Relaxed structures from a DFT study of C on Y's site in Y3Al5O12 (Ia-3d)

They can include metastable forms and reference structures, such as a clean host or a free molecule. Learned potentials proposed many of the starting structures, and made any amorphous part.

A periodic cell (Al20CO48Y11, charge -5), relaxed in r2SCAN with forces of up to 0.35 eV/Å left:
80
Lattice="6.0052 6.0052 -6.0052 6.0052 6.0052 6.0052 6.0052 -6.0052 -6.0052" pbc="T T T"
O 11.579 0.688 -10.429
Al 10.609 0.018 -9.155
O 13.29 2.567 -8.643
O 9.394 1.232 -8.528
Al 12.079 3.04 -7.528
O 8.454 3.315 -7.279
O 7.772 -0.408 -6.817
O 6.673 -4.23 -6.485
O 10.515 -0.527 -6.496
O 11.488 1.863 -6.361
O 12.661 4.23 -6.347
Al 6.08 -0.022 -6.063
Y 9.169 1.367 -6.141
Al 9.046 4.455 -6.068
Y 15.038 4.528 -6.059
Al 9.022 -1.478 -6.019
O 6.69 1.777 -5.682
O 7.825 5.594 -5.653
O 13.833 6.41 -5.458
O 8.377 -2.725 -4.866
O 14.475 2.675 -4.824
O 9.658 3.334 -4.844
O 9.098 -0.315 -4.65
Y 6.097 -3.118 -4.509
Al 6.079 3.005 -4.534
Y 12.001 3.036 -4.515
O 6.403 -0.634 -4.294
O 12.311 0.582 -4.265
O 11.649 5.434 -4.26
O 15.361 4.821 -3.718
O 9.52 7.307 -3.716
O 4.821 2.396 -3.433
O 7.269 3.549 -3.429
O 13.236 8.388 -3.403
Al 7.687 -0.068 -3.211
O 8.655 1.385 -3.214
Y 13.535 6.007 -3.058
Y 4.594 0.007 -3.04
Y 10.479 0.082 -2.958
Al 3.044 3.014 -3.03
Al 8.998 3.111 -2.985
Al 10.448 6.025 -3.043
O 4.828 -2.412 -2.651
O 13.248 3.624 -2.716
O 10.876 2.427 -2.648
O 2.647 1.186 -2.541
O 9.531 4.739 -2.353
O 8.705 -1.256 -2.312
O 6.443 0.441 -1.89
O 11.638 6.622 -1.834
C 5.54 5.311 -1.726
Y 6.1 3.11 -1.56
Al 12.081 3.031 -1.537
Y 12.042 9.001 -1.549
O 3.486 3.257 -1.24
O 9.724 8.638 -1.228
O 8.42 2.743 -1.137
O 10.243 0.393 -0.659
O 4.277 -0.412 -0.648
O 11.478 4.193 -0.374
O 7.967 6.43 -0.391
Al 6.057 0.015 -0.091
Y 9.077 4.558 -0.076
Al 6.268 6.046 -0.113
Al 0.071 -0.003 -0.037
Y 3.017 1.448 0.032
Al 9.046 1.541 -0.036
Al 9.165 7.554 0.03
O 5.476 1.793 0.28
O 11.441 10.203 0.32
O 6.739 4.229 0.47
O 10.362 6.405 0.6
O 9.643 2.668 1.183
Al 6.029 2.991 1.457
O 8.694 4.781 2.392
O 4.818 3.628 2.567
Al 9.053 3 2.948
Al 7.508 5.976 2.918
Al 3.027 2.97 2.95
O 6.38 5.366 4.14

A periodic cell (Al20CO48Y11, charge -4, atomic moments summing to 0.6 μB), relaxed in r2SCAN with forces of up to 0.33 eV/Å left:
80
Lattice="6.0052 6.0052 -6.0052 6.0052 6.0052 6.0052 6.0052 -6.0052 -6.0052" pbc="T T T"
O 11.598 0.676 -10.409
Al 10.546 0.017 -9.223
O 13.292 2.556 -8.648
O 9.395 1.226 -8.532
Al 12.084 3.035 -7.532
O 8.454 3.319 -7.283
O 7.777 -0.401 -6.808
O 10.541 -0.487 -6.555
O 6.667 -4.232 -6.481
O 11.527 1.822 -6.377
O 12.654 4.232 -6.358
Al 6.077 -0.016 -6.062
Y 9.139 1.392 -6.119
Al 9.054 4.465 -6.08
Y 15.029 4.514 -6.07
Al 9.01 -1.477 -6.021
O 6.7 1.78 -5.677
O 7.834 5.597 -5.65
O 13.83 6.399 -5.448
O 8.37 -2.719 -4.873
O 9.662 3.34 -4.857
O 14.464 2.655 -4.824
O 9.17 -0.323 -4.673
Y 6.098 -3.116 -4.509
Al 6.082 3.006 -4.536
Y 12.004 3.037 -4.521
O 6.417 -0.625 -4.289
O 11.643 5.428 -4.256
O 12.328 0.572 -4.24
O 15.35 4.802 -3.722
O 9.527 7.315 -3.727
O 4.83 2.414 -3.415
O 7.252 3.563 -3.407
O 13.236 8.392 -3.409
O 8.65 1.398 -3.27
Al 7.688 -0.051 -3.206
Y 13.509 6.01 -3.052
Y 4.594 0.002 -3.04
Al 3.038 3.001 -3.029
Al 9.005 3.117 -2.999
Al 10.44 6.028 -3.042
Y 10.48 0.083 -2.943
O 4.83 -2.412 -2.651
O 10.87 2.428 -2.652
O 13.251 3.614 -2.707
O 2.657 1.189 -2.517
O 9.527 4.737 -2.353
O 8.694 -1.245 -2.318
O 6.447 0.507 -1.883
O 11.633 6.622 -1.831
C 5.446 5.374 -1.683
Y 6.135 3.042 -1.56
Al 12.073 3.028 -1.534
Y 12.037 9.004 -1.548
O 3.535 3.287 -1.243
O 9.714 8.636 -1.232
O 8.407 2.724 -1.141
O 4.286 -0.402 -0.659
O 10.24 0.385 -0.644
O 11.479 4.199 -0.37
O 7.965 6.399 -0.416
Al 6.056 0.01 -0.082
Y 9.109 4.546 -0.084
Al 0.078 -0.01 -0.031
Y 3.016 1.452 0.029
Al 9.04 1.53 -0.029
Al 6.3 6.022 -0.017
Al 9.152 7.542 0.017
O 5.486 1.792 0.274
O 11.437 10.202 0.327
O 6.704 4.22 0.435
O 10.36 6.41 0.604
O 9.643 2.661 1.181
Al 6.02 2.986 1.461
O 8.689 4.782 2.385
O 4.819 3.634 2.571
Al 3.027 2.97 2.948
Al 9.051 3.002 2.946
Al 7.52 5.973 2.951
O 6.38 5.363 4.155

A periodic cell (Al20CO48Y11, charge -1), relaxed in r2SCAN with forces of up to 0.13 eV/Å left:
80
Lattice="6.0052 6.0052 -6.0052 6.0052 6.0052 6.0052 6.0052 -6.0052 -6.0052" pbc="T T T"
O 11.531 0.719 -10.332
Al 10.622 0.005 -9.018
O 13.358 2.292 -8.595
O 9.4 1.211 -8.435
Al 11.996 2.968 -7.491
O 8.436 3.336 -7.247
O 7.798 -0.381 -6.615
O 6.613 -4.199 -6.452
O 11.391 1.769 -6.385
O 12.619 4.193 -6.395
Al 9.016 -1.519 -6.001
Y 9.018 1.48 -6.013
Al 9.008 4.493 -6.033
Y 15.049 4.536 -5.957
Al 6.022 6.007 -5.976
O 6.605 1.782 -5.68
O 7.799 5.651 -5.603
O 13.776 6.376 -5.399
O 10.207 -0.394 -5.344
O 8.44 -2.689 -4.764
O 14.412 2.677 -4.778
O 9.629 3.368 -4.82
Y 5.961 -3.069 -4.58
Al 6.006 2.985 -4.516
Y 12 2.987 -4.513
O 6.395 -0.597 -4.228
O 12.356 0.617 -4.205
O 11.559 5.454 -4.243
O 8.665 1.201 -3.638
O 15.405 4.814 -3.616
O 4.76 2.395 -3.396
O 7.223 3.423 -3.39
O 13.23 8.388 -3.384
O 9.096 7.202 -3.29
Al 9.092 -2.846 -2.982
Y 4.51 0.012 -3.042
Al 7.505 0.039 -3.016
Y 10.52 0.056 -2.997
Al 8.969 3.018 -3.015
Al 15.011 3.036 -3.021
Y 13.528 6.023 -3.02
Al 10.438 5.903 -2.948
C 7.811 6.965 -2.852
O 4.867 -2.449 -2.677
O 10.803 2.362 -2.661
O 13.195 3.654 -2.676
O 8.623 -1.192 -2.404
O 2.614 1.221 -2.435
O 9.483 4.647 -2.313
O 6.365 0.596 -1.798
O 11.606 6.603 -1.816
O 5.503 5.325 -1.687
Y 6.024 3.112 -1.558
Al 11.989 3.031 -1.543
Y 12.051 9.031 -1.501
O 8.37 2.596 -1.215
O 3.533 3.355 -1.238
O 9.621 8.695 -1.185
O 4.229 -0.393 -0.664
O 10.206 0.373 -0.637
O 11.437 4.212 -0.357
O 7.793 6.427 -0.424
Y 2.939 1.463 -0.132
Y 8.964 4.54 -0.098
Al 5.977 0.014 -0.025
Al 9.002 1.505 -0.001
Al 6.016 5.981 -0.034
Al 12.016 6.003 -0.012
Al 9.036 7.536 0.045
O 5.332 1.787 0.366
O 6.632 4.203 0.393
O 11.411 10.222 0.372
O 10.255 6.384 0.598
O 9.583 2.681 1.181
Al 6.017 2.972 1.476
O 8.664 4.784 2.433
O 4.809 3.554 2.629
Al 9.025 2.984 2.975
Al 7.497 5.986 2.986
O 6.346 5.369 4.182

A periodic cell (Al40CO96Y23, charge -5), relaxed in r2SCAN:
160
Lattice="0 0 -12.0104 0 12.0104 0 12.0104 0 0" pbc="T T T"
Al 0.016 0 -11.983
Al 6.011 0.005 -11.974
Al 5.992 5.997 -12.007
Al 12.003 5.998 -11.995
Y 2.984 7.503 -11.967
Al 8.988 7.5 -12.006
Al 3.01 10.499 -11.999
Y 9.009 10.514 -11.986
Y 2.97 1.458 -11.895
O 5.407 1.797 -11.662
O 0.584 7.784 -11.657
O 6.58 4.218 -11.649
O 11.399 10.209 -11.64
O 1.779 11.627 -11.589
O 7.78 0.395 -11.413
O 4.21 5.629 -11.435
O 10.205 6.365 -11.424
O 9.569 2.727 -10.873
O 2.378 3.398 -10.797
O 8.344 8.592 -10.796
O 3.638 9.368 -10.79
Y 12.008 2.888 -10.467
Al 5.939 3.018 -10.509
Y 5.997 9.029 -10.479
Al 12.003 9.007 -10.485
O 11.469 0.724 -10.413
O 0.365 5.439 -10.228
O 6.352 6.579 -10.232
O 5.643 11.409 -10.196
O 9.32 10.761 -9.766
O 3.489 1.307 -9.668
O 8.61 4.805 -9.648
O 2.672 7.164 -9.635
O 7.146 2.455 -9.385
O 4.761 3.667 -9.369
O 10.756 8.347 -9.424
O 1.247 9.378 -9.378
Al 10.537 0.027 -9.095
Al 8.958 3.054 -9.069
Al 4.417 -0.001 -8.992
Al 2.967 2.955 -8.996
Al 1.502 5.992 -8.999
Y 4.491 5.995 -8.99
Al 7.48 5.989 -9.015
Y 10.507 6.006 -8.998
Al 2.99 9.044 -8.983
Al 9.023 8.989 -9.012
Y 7.56 11.98 -8.942
O 9.304 1.353 -8.678
O 1.209 2.604 -8.624
O 10.76 3.641 -8.633
O 4.819 8.346 -8.631
O 7.22 9.599 -8.613
O 2.658 4.818 -8.354
O 8.607 7.176 -8.426
O 3.493 10.698 -8.328
O 5.613 0.597 -7.776
O 6.366 5.398 -7.78
O 0.354 6.52 -7.777
C 11.39 11.288 -7.629
Y 5.986 2.955 -7.507
Al 11.984 3.009 -7.496
Al 5.996 9.003 -7.487
Y 0.022 9.079 -7.508
O 9.848 11.551 -7.379
O 3.615 2.626 -7.19
O 8.374 3.363 -7.236
O 2.432 8.591 -7.202
O 9.57 9.158 -7.208
O 10.203 5.603 -6.584
O 4.22 6.369 -6.568
O 7.697 11.619 -6.488
O 1.813 0.371 -6.354
O 6.597 7.777 -6.355
O 11.373 1.844 -6.313
O 0.597 4.215 -6.33
O 5.404 10.197 -6.333
Y 9.113 1.374 -6.139
Y 2.987 10.537 -6.089
Al 9.128 10.533 -6.096
Al 5.992 0.002 -5.974
Al 3.026 1.504 -5.95
Y 2.983 4.499 -6.018
Al 8.985 4.456 -6.003
Al 6 5.992 -5.997
Al 12.001 5.995 -5.998
Al 3.01 7.51 -5.964
Y 9.009 7.485 -5.985
Al 0.069 11.969 -5.937
O 6.589 1.795 -5.623
O 5.386 4.215 -5.625
O 11.412 7.748 -5.592
O 0.739 10.153 -5.484
O 4.253 0.377 -5.35
O 7.772 5.596 -5.389
O 1.793 6.369 -5.368
O 10.227 11.585 -5.073
O 2.433 2.674 -4.759
O 9.6 3.35 -4.784
O 3.618 8.636 -4.753
O 8.435 9.374 -4.81
Al 6.005 3.002 -4.502
Y 11.997 2.987 -4.493
Al 0.027 8.947 -4.464
Y 6.032 9.034 -4.499
O 11.639 5.39 -4.195
O 5.641 6.601 -4.201
O 6.346 11.38 -4.163
O 0.378 0.666 -4.135
O 8.603 1.234 -3.567
O 3.379 4.794 -3.581
O 9.357 7.194 -3.593
O 2.655 10.785 -3.507
O 4.801 2.405 -3.354
O 7.205 3.629 -3.368
O 1.236 8.349 -3.314
O 10.812 9.512 -3.325
Y 10.505 0.022 -2.966
Al 3.005 2.996 -2.976
Al 8.988 2.984 -3.023
Y 1.503 6.001 -2.985
Al 4.507 6.004 -2.99
Y 7.501 5.996 -3.005
Al 10.504 5.997 -2.996
Al 3.016 9.001 -2.982
Al 9.019 9.014 -3.021
Al 1.505 12.005 -2.963
Y 4.499 11.997 -2.966
Al 7.511 12 -2.997
O 10.781 2.438 -2.611
O 1.221 3.624 -2.621
O 7.228 8.391 -2.624
O 4.809 9.59 -2.608
O 2.65 1.217 -2.399
O 9.365 4.787 -2.401
O 3.389 7.207 -2.372
O 8.626 10.771 -2.404
O 6.38 0.598 -1.773
O 5.639 5.398 -1.785
O 11.628 6.591 -1.781
O 0.342 11.364 -1.797
Al 0.006 3.022 -1.492
Y 6.004 2.98 -1.493
Y 0.003 9.02 -1.474
Al 6.023 8.999 -1.482
O 8.375 2.639 -1.229
O 3.61 3.364 -1.205
O 9.595 8.627 -1.201
O 2.428 9.335 -1.191
O 10.177 0.364 -0.658
O 1.784 5.637 -0.611
O 7.777 6.369 -0.616
O 4.25 11.62 -0.579
O 0.637 1.798 -0.422
O 11.411 4.226 -0.362
O 5.411 7.788 -0.356
O 6.618 10.217 -0.355
Al 9.006 1.509 -0.003
Al 2.989 4.492 -0.007
Y 9.017 4.506 -0.034

A periodic cell (Al40CO96Y23, charge -4, atomic moments summing to 0.7 μB), relaxed in r2SCAN:
160
Lattice="0 0 -12.0104 0 12.0104 0 12.0104 0 0" pbc="T T T"
Al 6.005 0.005 -11.986
Al 12.008 5.998 -11.993
Y 2.995 7.502 -11.972
Al 8.993 7.5 -12.007
Al 3.015 10.499 -12.006
Y 9.001 10.508 -12
Al 0.025 12.007 -11.979
Y 2.974 1.459 -11.895
O 5.408 1.797 -11.666
O 0.593 7.782 -11.653
O 6.585 4.22 -11.649
O 11.397 10.207 -11.631
O 1.785 11.624 -11.587
O 7.777 0.39 -11.41
O 4.216 5.63 -11.432
O 10.21 6.37 -11.414
O 9.569 2.72 -10.87
O 2.375 3.4 -10.797
O 8.356 8.596 -10.795
O 3.632 9.368 -10.79
Y 0.008 2.897 -10.468
Al 5.939 3.022 -10.513
Y 5.992 9.024 -10.486
Al 12.008 9 -10.49
O 11.485 0.716 -10.397
O 0.366 5.439 -10.216
O 6.358 6.589 -10.232
O 5.625 11.41 -10.205
O 3.482 1.308 -9.668
O 9.318 10.756 -9.748
O 8.616 4.807 -9.637
O 2.673 7.178 -9.63
O 7.146 2.453 -9.388
O 4.761 3.667 -9.368
O 10.767 8.368 -9.4
O 1.235 9.389 -9.362
Al 10.486 0.016 -9.157
Al 8.96 3.046 -9.069
Al 2.967 2.955 -8.995
Al 1.508 6.003 -8.996
Y 4.494 5.996 -8.992
Al 7.485 5.997 -9.014
Y 10.508 5.998 -9.001
Al 2.993 9.042 -8.988
Al 9.013 8.985 -9.016
Al 4.403 12.009 -8.996
Y 7.512 12 -8.981
O 9.294 1.331 -8.683
O 1.21 2.592 -8.62
O 10.76 3.631 -8.628
O 4.818 8.351 -8.628
O 7.223 9.605 -8.621
O 8.615 7.189 -8.417
O 2.654 4.823 -8.349
O 3.487 10.696 -8.323
O 5.614 0.595 -7.783
O 6.373 5.4 -7.782
O 0.363 6.575 -7.777
C 11.383 11.379 -7.602
Y 5.984 2.961 -7.512
Al 11.99 3.011 -7.494
Y 0.052 9.034 -7.513
Al 6.005 9.004 -7.492
O 9.979 11.576 -7.381
O 3.616 2.626 -7.191
O 8.387 3.355 -7.232
O 2.412 8.59 -7.197
O 9.603 9.205 -7.21
O 10.211 5.615 -6.594
O 4.226 6.372 -6.569
O 7.746 11.633 -6.531
O 6.608 7.78 -6.359
O 1.811 0.36 -6.344
O 11.395 1.812 -6.326
O 0.589 4.223 -6.336
O 5.427 10.206 -6.341
Y 9.108 1.411 -6.101
Y 3.008 10.536 -6.09
Al 9.135 10.547 -6.076
Al 6.013 0.001 -5.987
Al 3.028 1.502 -5.951
Y 2.993 4.499 -6.015
Al 8.993 4.469 -6.012
Al 6.006 5.995 -6
Al 12.006 5.998 -5.994
Al 3.014 7.508 -5.965
Y 9.008 7.497 -5.99
Al 0.099 11.957 -5.84
O 6.61 1.793 -5.631
O 5.395 4.214 -5.63
O 11.421 7.758 -5.606
O 0.713 10.15 -5.504
O 4.264 0.377 -5.362
O 7.782 5.605 -5.395
O 1.795 6.368 -5.372
O 10.246 11.587 -5.073
O 2.427 2.671 -4.761
O 9.609 3.353 -4.795
O 3.624 8.644 -4.764
O 8.444 9.383 -4.814
Al 6.015 3 -4.507
Y 12.008 2.995 -4.491
Al 0.024 8.945 -4.46
Y 6.033 9.033 -4.502
O 11.642 5.396 -4.197
O 5.647 6.605 -4.207
O 6.367 11.389 -4.183
O 0.387 0.661 -4.109
O 8.614 1.237 -3.583
O 3.382 4.793 -3.586
O 9.364 7.2 -3.602
O 2.654 10.786 -3.518
O 4.805 2.405 -3.364
O 7.215 3.629 -3.375
O 1.24 8.352 -3.322
O 10.816 9.516 -3.324
Al 3.011 2.997 -2.977
Al 8.994 2.992 -3.022
Y 1.51 6.001 -2.982
Al 4.513 6.003 -2.997
Y 7.506 5.999 -3.007
Al 10.508 6.002 -2.995
Al 3.021 9.002 -2.986
Al 9.024 9.015 -3.02
Y 4.506 12.001 -2.978
Al 7.517 12.007 -3.004
Y 10.507 0.029 -2.943
Al 1.517 12.001 -2.938
O 10.785 2.44 -2.615
O 1.223 3.623 -2.623
O 7.234 8.397 -2.632
O 4.816 9.597 -2.618
O 2.659 1.218 -2.393
O 9.37 4.79 -2.403
O 3.394 7.208 -2.384
O 8.633 10.779 -2.404
O 6.385 0.598 -1.782
O 5.644 5.399 -1.789
O 11.632 6.596 -1.779
O 0.343 11.363 -1.785
Al 0.007 3.025 -1.489
Y 6.003 2.985 -1.497
Y 0.01 9.017 -1.472
Al 6.027 9.002 -1.489
O 8.38 2.639 -1.233
O 3.614 3.365 -1.206
O 9.597 8.629 -1.203
O 2.43 9.335 -1.197
O 10.178 0.363 -0.647
O 1.788 5.637 -0.609
O 7.783 6.372 -0.618
O 4.252 11.62 -0.593
O 0.631 1.796 -0.419
O 11.415 4.229 -0.356
O 5.413 7.791 -0.361
O 6.622 10.217 -0.358
Al 9 1.51 -0.005
Al 2.995 4.493 -0.005
Y 9.019 4.507 -0.032
Al 5.998 5.999 0.001

A periodic cell (Al20CO48Y11, charge -4, atomic moments summing to 0.7 μB), relaxed in r2SCAN with forces of up to 0.23 eV/Å left:
80
Lattice="6.0052 6.0052 -6.0052 6.0052 6.0052 6.0052 6.0052 -6.0052 -6.0052" pbc="T T T"
O 11.547 0.728 -10.33
Al 10.852 -0.255 -9.024
O 13.284 2.608 -8.666
O 9.45 1.212 -8.517
Al 12.063 3.014 -7.521
O 10.86 -0.627 -7.269
O 8.459 3.318 -7.235
O 7.92 -0.37 -6.645
O 6.676 -4.224 -6.412
O 11.438 1.826 -6.363
O 12.656 4.214 -6.353
Al 9.289 -1.449 -6.128
Y 9.132 1.45 -6.084
Al 6.056 -0.023 -6.022
Al 9.044 4.47 -6.023
Y 15.063 4.501 -6.01
Al 6.059 6.013 -5.957
Al 12.045 5.998 -5.996
Al 11.977 -0.005 -5.916
O 6.611 1.783 -5.652
O 7.812 5.59 -5.582
O 13.854 6.368 -5.403
O 10.193 -0.313 -5.058
O 8.545 -2.573 -4.853
O 14.441 2.638 -4.799
O 9.706 3.344 -4.822
Y 6.06 -3.084 -4.495
Al 5.976 3.021 -4.523
Y 12.05 3.01 -4.498
O 6.418 -0.568 -4.227
O 12.39 0.643 -4.154
O 11.696 5.4 -4.216
O 9.522 7.287 -3.657
O 8.658 1.258 -3.577
O 7.36 3.521 -3.553
O 15.455 4.718 -3.626
O 4.815 2.284 -3.428
O 13.257 8.374 -3.373
Al 3.058 -3.041 -3.051
Y 4.518 -0.045 -3.033
Al 7.555 0.01 -3.01
Al 3.038 2.944 -3.016
Al 9.108 3.008 -3.004
Al 10.495 6 -3.01
Y 13.648 5.999 -3.001
Y 10.536 0.028 -2.924
C 6.67 4.617 -2.841
O 13.275 3.598 -2.654
O 4.819 -2.397 -2.637
O 10.867 2.369 -2.615
O 2.661 1.167 -2.459
O 8.699 -1.176 -2.365
O 9.585 4.672 -2.361
O 6.398 0.555 -1.786
O 11.708 6.583 -1.804
Y 5.984 2.996 -1.496
Al 12.08 3.017 -1.499
Y 12.057 8.981 -1.501
O 8.415 2.577 -1.248
O 3.595 3.186 -1.236
O 9.637 8.619 -1.201
O 4.272 -0.403 -0.601
O 10.252 0.377 -0.609
O 7.715 6.408 -0.41
O 11.537 4.208 -0.349
Y 8.89 4.545 -0.201
Al 9.058 1.513 0.009
Al 9.003 7.485 -0.003
Y 3.005 1.452 0.12
O 11.395 10.21 0.323
O 5.46 1.76 0.393
O 6.585 4.208 0.436
O 10.235 6.332 0.543
O 9.6 2.73 1.145
Al 6.015 2.968 1.534
O 8.644 4.759 2.427
O 4.847 3.601 2.687
Al 3.04 2.979 2.966
Al 7.52 5.97 3.01
O 6.385 5.364 4.212

A periodic cell (Al20CO48Y11, charge -4, atomic moments summing to 0.7 μB), relaxed in r2SCAN with forces of up to 0.21 eV/Å left:
80
Lattice="6.0052 6.0052 -6.0052 6.0052 6.0052 6.0052 6.0052 -6.0052 -6.0052" pbc="T T T"
O 11.519 0.678 -10.323
Al 10.571 0.026 -9.026
O 13.206 2.584 -8.655
O 9.344 1.225 -8.448
Al 11.983 3.02 -7.523
O 8.351 3.346 -7.259
O 7.746 -0.377 -6.667
O 6.575 -4.195 -6.433
O 11.329 1.808 -6.416
O 12.569 4.216 -6.349
Al 8.966 -1.493 -6.053
Y 8.977 1.471 -6.088
Al 11.938 0.022 -6.014
Al 8.978 4.487 -6.039
Y 14.991 4.509 -6.014
Al 6.006 6.005 -5.972
O 6.568 1.769 -5.7
O 7.768 5.633 -5.599
O 10.154 -0.365 -5.396
O 13.793 6.381 -5.436
O 9.618 3.257 -4.933
O 8.325 -2.565 -4.83
O 14.457 2.71 -4.811
Y 5.99 -3.083 -4.503
Al 5.958 2.95 -4.541
Y 11.946 2.989 -4.52
O 6.335 -0.605 -4.253
O 11.611 5.536 -4.249
O 12.219 0.669 -4.112
O 9.57 7.46 -3.835
O 8.62 1.136 -3.669
O 15.368 4.825 -3.604
O 7.226 3.36 -3.472
O 4.76 2.424 -3.357
O 13.161 8.398 -3.417
Al 8.942 2.891 -3.092
Y 13.456 6.007 -3.051
Al 8.956 -3.006 -3.046
Y 4.467 0.038 -3.013
Al 7.474 -0.045 -3.042
Y 10.464 -0.009 -2.979
Al 14.996 3.03 -3.022
Al 10.342 6.147 -2.993
O 9.551 4.569 -2.863
O 13.152 3.62 -2.681
O 4.739 -2.39 -2.641
O 10.75 2.333 -2.647
O 2.585 1.241 -2.455
O 8.617 -1.208 -2.385
C 8.764 5.421 -1.972
O 6.358 0.533 -1.83
O 11.631 6.638 -1.819
O 5.467 5.383 -1.694
Y 6.108 3.222 -1.579
Al 11.934 3.022 -1.533
Y 11.978 9.021 -1.536
O 8.411 2.603 -1.253
O 3.51 3.358 -1.237
O 9.607 8.66 -1.247
O 4.199 -0.379 -0.63
O 10.197 0.363 -0.629
O 11.358 4.225 -0.391
O 7.635 6.51 -0.084
Al 9.003 7.496 -0.056
Al 5.974 0.038 -0.028
Y 2.955 1.488 0.032
Al 9.007 1.517 -0.016
Al 11.948 5.995 -0.04
Y 8.852 4.584 0.066
O 5.437 1.839 0.215
O 6.529 4.242 0.426
O 11.363 10.199 0.359
O 10.239 6.435 0.662
O 9.548 2.648 1.217
Al 5.907 2.978 1.467
O 8.575 4.807 2.477
O 4.772 3.686 2.624
Al 8.967 3.006 2.98
Al 7.432 6.04 3.002
O 6.317 5.382 4.21

A periodic cell (Al20CO48Y11, charge -4, net moment 1 μB), relaxed in HSE06 with forces of up to 0.19 eV/Å left:
80
Lattice="6.0052 6.0052 -6.0052 6.0052 6.0052 6.0052 6.0052 -6.0052 -6.0052" pbc="T T T"
O 11.591 0.684 -10.415
Al 10.543 0.021 -9.225
O 13.287 2.568 -8.65
O 9.388 1.225 -8.532
Al 12.082 3.035 -7.53
O 8.454 3.314 -7.281
O 7.783 -0.394 -6.811
O 6.668 -4.227 -6.474
O 10.541 -0.489 -6.548
O 11.519 1.828 -6.369
O 12.654 4.23 -6.355
Al 6.081 -0.015 -6.062
Y 9.133 1.394 -6.118
Al 9.055 4.465 -6.084
Y 15.028 4.514 -6.068
Al 9.004 -1.484 -6.022
O 6.699 1.785 -5.684
O 7.838 5.601 -5.661
O 13.833 6.397 -5.447
O 8.368 -2.726 -4.874
O 9.661 3.337 -4.862
O 14.465 2.66 -4.826
O 9.179 -0.326 -4.685
Y 6.098 -3.111 -4.509
Al 6.081 3.003 -4.535
Y 12.002 3.039 -4.52
O 6.415 -0.619 -4.288
O 11.648 5.426 -4.256
O 12.324 0.568 -4.239
O 15.347 4.805 -3.723
O 9.529 7.315 -3.73
O 4.834 2.41 -3.41
O 7.247 3.553 -3.401
O 13.231 8.39 -3.403
O 8.654 1.402 -3.264
Al 7.692 -0.047 -3.211
Y 13.51 6.01 -3.055
Y 4.595 0 -3.039
Al 3.039 3 -3.03
Al 9.004 3.12 -2.998
Al 10.442 6.028 -3.044
Y 10.479 0.085 -2.942
O 4.831 -2.413 -2.655
O 10.876 2.426 -2.655
O 13.25 3.616 -2.711
O 2.66 1.185 -2.521
O 8.698 -1.239 -2.318
O 9.535 4.736 -2.347
O 6.448 0.508 -1.888
O 11.638 6.621 -1.834
C 5.431 5.374 -1.674
Y 6.135 3.039 -1.558
Al 12.076 3.027 -1.535
Y 12.033 9.003 -1.55
O 3.531 3.281 -1.242
O 9.713 8.638 -1.227
O 8.406 2.724 -1.137
O 4.284 -0.399 -0.66
O 10.234 0.384 -0.645
O 11.482 4.197 -0.37
O 7.972 6.395 -0.404
Al 6.057 0.012 -0.085
Y 9.112 4.542 -0.083
Al 0.079 -0.009 -0.03
Y 3.019 1.452 0.027
Al 9.038 1.53 -0.026
Al 6.302 6.021 -0.018
Al 9.155 7.542 0.023
O 5.488 1.795 0.272
O 11.44 10.2 0.325
O 6.703 4.215 0.428
O 10.359 6.403 0.605
O 9.643 2.664 1.18
Al 6.022 2.986 1.463
O 8.692 4.784 2.388
O 4.823 3.63 2.574
Al 3.027 2.969 2.947
Al 9.049 3.001 2.946
Al 7.519 5.972 2.951
O 6.377 5.362 4.152

A periodic cell (Al20CO48Y11, charge -5), relaxed in HSE06 with forces of up to 0.11 eV/Å left:
80
Lattice="6.0052 6.0052 -6.0052 6.0052 6.0052 6.0052 6.0052 -6.0052 -6.0052" pbc="T T T"
O 11.573 0.695 -10.436
Al 10.607 0.021 -9.159
O 13.286 2.578 -8.649
O 9.386 1.229 -8.528
Al 12.078 3.039 -7.529
O 8.453 3.31 -7.277
O 7.78 -0.402 -6.818
O 6.674 -4.225 -6.48
O 10.513 -0.528 -6.486
O 11.481 1.868 -6.358
O 12.663 4.226 -6.346
Al 6.085 -0.02 -6.063
Y 9.168 1.369 -6.145
Al 9.047 4.454 -6.072
Y 15.038 4.527 -6.057
Al 9.021 -1.486 -6.018
O 6.689 1.783 -5.686
O 7.831 5.598 -5.664
O 13.836 6.407 -5.458
O 8.375 -2.732 -4.866
O 14.475 2.678 -4.825
O 9.655 3.33 -4.848
O 9.101 -0.315 -4.661
Y 6.094 -3.114 -4.511
Al 6.078 3.004 -4.532
Y 11.996 3.039 -4.517
O 6.405 -0.629 -4.293
O 12.306 0.583 -4.265
O 11.652 5.433 -4.258
O 15.356 4.824 -3.717
O 9.524 7.31 -3.72
O 4.826 2.393 -3.426
O 7.262 3.538 -3.42
O 13.231 8.386 -3.4
Al 7.697 -0.064 -3.218
O 8.661 1.39 -3.2
Y 13.532 6.008 -3.059
Y 4.597 0.005 -3.04
Y 10.476 0.085 -2.957
Al 3.046 3.013 -3.031
Al 8.996 3.115 -2.98
Al 10.449 6.027 -3.042
O 4.829 -2.414 -2.656
O 10.882 2.428 -2.65
O 13.247 3.624 -2.718
O 2.649 1.18 -2.547
O 8.71 -1.252 -2.31
O 9.538 4.74 -2.347
O 6.443 0.438 -1.894
O 11.642 6.622 -1.836
C 5.524 5.31 -1.717
Y 6.096 3.11 -1.558
Y 12.038 8.999 -1.55
Al 12.083 3.032 -1.537
O 3.485 3.25 -1.241
O 9.724 8.64 -1.222
O 8.415 2.745 -1.13
O 10.238 0.391 -0.657
O 4.276 -0.408 -0.649
O 11.482 4.194 -0.372
O 7.975 6.425 -0.38
Al 6.06 0.013 -0.094
Y 9.078 4.553 -0.072
Al 6.268 6.046 -0.117
Al 0.073 -0.003 -0.036
Y 3.02 1.45 0.028
Al 9.043 1.541 -0.034
Al 9.168 7.554 0.036
O 5.478 1.795 0.276
O 11.443 10.201 0.318
O 6.74 4.222 0.461
O 10.362 6.399 0.601
O 9.641 2.67 1.181
Al 6.032 2.99 1.455
O 8.695 4.782 2.395
O 4.824 3.624 2.569
Al 9.05 2.998 2.947
Al 7.505 5.975 2.915
Al 3.028 2.97 2.951
O 6.378 5.365 4.137
